Calculated properties

When Fe2PtNi (Cmmm) is calculated with r²SCAN+rVV10, the net magnetic moment is 1.73 μB per atom.
When CuAl2-type chromium diantimonide (ferromagnetic (100) sheets with alternating magnetization) is calculated with rSCAN (remark: doubtful: it includes the strain energy of another functional's geometry), the energy relative to the ferromagnetic start is 148.4 meV per Cr atom.
We ran r2SCAN on PdSi (F-43m) (at 12 GPa) and found that its volume is 18.0 Å³ per atom. In the lab, PdSi (Pnma) at ambient pressure shows a volume of 14.51 Å³/atom (diffraction).
When NbTi₃O₈ (P2/m) is calculated with revPBE, the density of states within about 0.4 eV of the Fermi level is 0.337 states/eV per atom.